[N12] BiAs3S6 (space group P2_1/m): hole mass (harmonic mean over directions) = 0.902 m_e
[HISS+SOC] Ge3S2I2 (space group C2/m), two-dimensional (2D) nanosheet, N = 2 layers (remark: doubtful): hole mass (harmonic mean over directions) = 0.164 m_e
[r2SCAN] Ti2SnO6 (space group P-31m): hole mass (harmonic mean over directions) = 1.366 m_e
[r2SCAN+SOC] YAgS2 (space group P-42_1m): hole mass (harmonic mean over directions) = 0.676 m_e
[PBEsol] KRb3AuBr2Cl (space group Pm) (remark: doubtful): hole mass (harmonic mean over directions) = 2.094 m_e
[MVS] NaTaOCl4 (space group C2/m) (remark: doubtful): hole mass (harmonic mean over directions) = 1.749 m_e
[BEEF-vdW] La4Ag2As4SO (space group Cm): hole mass (harmonic mean over directions) = 0.482 m_e
[r2SCAN+D3(BJ)] W5S7Se3 (space group Cm): hole mass (harmonic mean over directions) = 0.704 m_e; vs measured: WS1.4Se0.6 (hexagonal monolayer, P63/mmc): hole mass 0.5 m_e (monolayer, nano-ARPES)
[LDA] Al4Si2SeS (space group I-4): hole mass (harmonic mean over directions) = 0.577 m_e, shear modulus (Hill average) = 33.31 GPa, Young's modulus (Hill average) = 85.98 GPa, highest zone-centre vibration of the computed cell = 471.4 cm⁻¹, energy of mixing from Al2SiS and Al2SiSe in the I-42d structure = 2.969 meV/atom, Poisson's ratio (Hill average) = 0.291
[AK13] Mg3Zn2SSe4 (space group C2): hole mass (harmonic mean over directions) = 0.707 m_e
[vdW-DF-C09] Cs3RbPt2Bi4 (space group Amm2) (remark: doubtful): hole mass (harmonic mean over directions) = 1.006 m_e
[rVV10] InAlTe3 (space group Cmc2_1) (remark: doubtful: the gap is so narrow that the bands may be inverted): hole mass (harmonic mean over directions) = 0.444 m_e
[HSE06] Ta4Pt4Al3In (space group P-43m): hole mass (harmonic mean over directions) = 0.250 m_e, shear modulus (Hill average) = 89.34 GPa, Young's modulus (Hill average) = 231.6 GPa, energy of mixing from TaPtAl and TaPtIn in the F-43m structure = 4.968 meV/atom, Poisson's ratio (Hill average) = 0.296, longitudinal speed of sound in a polycrystal = 4.946 km/s
[PBEsol] MgAg2SiS4 (space group I-42m) (remark: doubtful): hole mass (harmonic mean over directions) = 1.048 m_e
[r2SCAN] PbHf3O7 (space group P2_1/m): hole mass (harmonic mean over directions) = 2.165 m_e
[PBEsol] SrZrAs2O8 (space group C2/m) (remark: doubtful): hole mass (harmonic mean over directions) = 4.242 m_e
[WC] MgBeC (space group F-43m): hole mass (harmonic mean over directions) = 0.411 m_e, energy of mixing from Mg2C and Be2C in the Fm-3m structure = 230.8 meV/atom
[mTASK] RaGa2Br6 (space group R3) (remark: doubtful): hole mass (harmonic mean over directions) = 2.560 m_e
[r2SCAN] ScIn2Ga2N5 (space group Cm) (remark: doubtful): hole mass (harmonic mean over directions) = 0.543 m_e
[r2SCAN+SOC] Cs2PdH2 (space group Pnnm): hole mass (harmonic mean over directions) = 1.930 m_e
[mTASK] Hf2ZrN4 (space group Cmcm): hole mass (harmonic mean over directions) = 0.715 m_e
[r2SCAN+SOC] MgSnGe2O6 (space group R3) (remark: doubtful): hole mass (harmonic mean over directions) = 0.865 m_e
[HSE06] Cs6Ag3AuI2 (space group C2) (remark: doubtful): hole mass (harmonic mean over directions) = 1.084 m_e
[r2SCAN] CsO4I (space group I4_1/amd): hole mass (harmonic mean over directions) = 4.313 m_e